Calculated properties

Within optB86b-vdW, NbPbP₂O₈ (C2/m, monoclinic) (in the unit cell of BaNbP₂O₈) (remark: doubtful: a missing or small moment may come from starting with too little spin, or none) is found to have a density of states within about 0.4 eV of the Fermi level of 0.434 states/eV per atom.

La₂BaO₂ (I4/mmm, tetragonal) was studied in MACE-MPA-0 (machine-learned potential), where its elastic constant C44 equals 8.58 GPa and its Poisson's ratio (Hill average) equals 0.286.

SiGe (Fmmm, orthorhombic) was studied in r2SCAN, where its lattice constant a equals 3.916 Å, its lattice constant b equals 9.496 Å, its lattice constant c equals 9.708 Å, its density equals 3.706 g/cm³, its mean distance to the nearest neighbour equals 2.390 Å and its shortest distance from Si to its first shell of neighbours equals 2.354 Å.

Within LDA, CuPdAsSe (P4/nmm, tetragonal) is found to have a density of states within about 0.2 eV of the Fermi level of 0.430 states/eV per atom.

Si₃Ge₂Sn (P3m1, trigonal) was studied in PBEsol, where its volume equals 23.0 Å³ per atom.

In the lab, MoTe2 (P63/mmc) shows a smallest direct gap of 1.06 eV (roughly, as the A exciton's energy, at an unstated temperature, by spectroscopic ellipsometry, on exfoliated multilayer flakes). Within HSE06, 2H-MoTe2 (P63/mmc) (+1.5% shear strain between [1-100] and [0001]) is found to have a calculated smallest direct gap of 1.422 eV.

Within PBEsol, TaZrLuO₆ (P4₂nm, tetragonal) is found to have a volume of 12.7 Å³ per atom.

PbRb₂BrI₃ (Immm, orthorhombic) was studied in PBEsol, where its hole mass (harmonic mean over directions) equals 0.251 m_e and its highest zone-centre vibration of the computed cell equals 115.1 cm⁻¹.

Na₃IF₂ (P3̄m1, trigonal) was studied in LDA, where its bulk modulus equals 35 GPa.

Within PBEsol, InHCl (I4/mmm, tetragonal) (at 6 GPa) is found to have a calculated smallest direct gap of 2.315 eV.

ZrHf₂CN₂ (P3m1, trigonal) was studied in SevenNet-l3i5 (machine-learned potential), where its bulk modulus equals 246 GPa.

GeTe (R-3m) was studied in LDA, where its density of states within about 0.2 eV of the Fermi level equals 0.087 states/eV per atom.

Al₄GaPAs₄ (Imm2, orthorhombic) (at 6 GPa) was studied in HSE06, where its calculated smallest direct gap equals 2.073 eV.

Al₂In₂P₃Sb (R3m, rhombohedral) was studied in PBEsol, where its lowest optical phonon at the zone centre (negative if imaginary) equals 40.86 cm⁻¹.

pyrite-type SiO2 (Pa-3) was studied in PET-OMAD-S (machine-learned potential), where its lowest optical phonon at the zone centre (negative if imaginary) equals 324.4 cm⁻¹.

SrCu2Te2 (I4/mmm) (+1.2% uniaxial strain along [100]) was studied in HSE12s+SOC, where its calculated smallest direct gap equals 1.288 eV, its energy relative to the unstrained cell equals 0.936 meV/atom and its uniaxial stress, positive in tension equals 1.000 GPa.

Ga4Sn3GeSe4 (Cm) was studied in r2SCAN+D3(BJ), where its density of states within about 0.4 eV of the Fermi level equals 0.175 states/eV per atom.

Within HSE06, Zn₃HgBe₂Te₆ (P3m1, trigonal) is found to have a calculated band gap of 1.53 eV.

Ti₆C₅ (C2/m, monoclinic) was studied in rev-vdW-DF2, where its density of states within about 0.4 eV of the Fermi level equals 0.314 states/eV per atom.

SnZrCa₂N₄ (P2/m, monoclinic) (at 6 GPa) was studied in vdW-DF-cx, where its calculated band gap equals 1.02 eV.

Al₂B₃N₅ (R3m, rhombohedral) (-2.25% biaxial (0001) strain at constant perpendicular cell length) was studied in PBEsol, where its calculated band gap equals 2.19 eV.

Within HSE06, CuNbTi₂ (Fm3̄m, cubic) is found to have a formation energy of 0.13 eV per atom.

Within MACE-MPA-0 (machine-learned potential), Ag₄AlTa (F4̄3m, cubic) is found to have a volume of 18.1 Å³ per atom.

GaHgSbTe (R3m, rhombohedral) was studied in PET-MAD-S 1.6 (machine-learned potential) (remark: without LO-TO splitting), where its highest zone-center phonon equals 204 cm⁻¹.